{"compound": "Nb1 O6 V2", "space_group": "P4₂/mnm, no. 136", "method": "a test of r2SCAN's magnetic order (no splitting calculated)", "remark": "not an altermagnet", "mean AM spin splitting at the HSE06 level [eV]": 0.000}
{"compound": "Co3 Fe2", "space_group": "I4/mmm, no. 139", "method": "PBEsol+DMFT at 600 K with a fixed double counting", "magnetic-ion contribution to the states at the poorer edge of the DMFT gap (0 if there is no gap or a wide band sets it) [%]": 0.00}
{"compound": "Sn1 Te5", "space_group": "P2/m, no. 10", "method": "r2SCAN+rVV10", "modulus of rigidity [GPa]": 12, "Young's modulus E [GPa]": 33}
{"compound": "Ga1 Hf3 N1", "space_group": "Pm-3m, no. 221", "method": "r2SCAN", "V/N [A^3/atom]": 16.8}
{"compound": "Ge3 Mo5", "space_group": "I4/mcm, no. 140", "method": "r2SCAN", "enthalpy of formation [eV per atom]": -0.10}
{"compound": "As1 Mg1 Nd1 O1", "space_group": "P4/nmm, no. 129", "method": "r2SCAN+rVV10", "V/N [A^3/atom]": 19.5}
{"compound": "Ca2Pd3Cu", "space_group": "R-3m", "method": "r2SCAN", "density [g/cm3]": 7.04, "decomposition energy ΔEd (compound minus competing phases) [meV per atom]": -29, "cohesive energy [eV per atom]": 4.02, "DOS at the Fermi level [per eV per atom]": 0.36}
{"compound": "O9 Sb2 Si3", "space_group": "P6₃/m, no. 176", "method": "HSE06", "calculated energy gap [eV]": 5.49}
{"compound": "Al1 Sb1", "space_group": "F-43m, no. 216", "method": "AFQMC on cohesion (with the RPA's size correction)", "auxiliary-field QMC cohesive energy E_coh [eV per atom]": 3.49, "fraction of the cohesive energy due to electron correlation [%]": 47, "experiment": "cohesive energy = 160 kcal/mol"}
{"compound": "Ni1 Sb2", "space_group": "Pnnm, no. 58", "method": "r2SCAN", "V/N [A^3/atom]": 21.1, "experiment": "volume = 20.95 Å³/atom (diffraction)"}
{"compound": "B4 C1(10-1)", "space_group": "Cm, no. 8", "method": "r2SCAN+rVV10", "remark": "may be polar", "surface energy σ [J/m^2]": 3.73}
{"compound": "Al3Si2P3", "space_group": "R3m", "method": "diffusion Monte Carlo on cohesion (with LDA's fixed nodes, against r2SCAN)", "DMC correction to the cohesive energy [eV per atom]": -0.04}